{"compound": "HgCdSeTe", "space_group": "P3m1", "system": "+2.4% uniaxial strain along [1-100]", "method": "r2SCAN", "average volume per atom [Å3/atom]": 32.6}
{"compound": "ordered In0.5Al2.5BN4", "space_group": "P3m1", "method": "HSE06", "average volume per atom [Å3/atom]": 9.8}
{"compound": "Ge5SiTi2Zr", "space_group": "C2", "method": "r2SCAN", "average volume per atom [Å3/atom]": 16.3}
{"compound": "MgGeO3", "space_group": "P21/m", "system": "at 2 GPa", "method": "r2SCAN+D3(BJ)", "average volume per atom [Å3/atom]": 11.5, "measured": "MgGeO3 (C2/c) at ambient pressure: volume = 10.88 Å³/atom (293 K, diffraction)"}
{"compound": "Cu2Fe2O5S2Sr3", "space_group": "I4/mmm", "method": "r2SCAN", "average volume per atom [Å3/atom]": 14.5}
{"compound": "PdNb2Se6", "space_group": "C2/m", "system": "-1.5% biaxial strain in the (100) plane", "method": "r2SCAN+D3(BJ)", "average volume per atom [Å3/atom]": 21.6}
{"compound": "ordered CuCo4In2.5Ga0.5", "space_group": "I4/mmm", "method": "r2SCAN", "average volume per atom [Å3/atom]": 13.9}
{"compound": "TaCoGe (tantalum cobalt germanide)", "space_group": "Pnma", "method": "PBE", "average volume per atom [Å3/atom]": 14.1}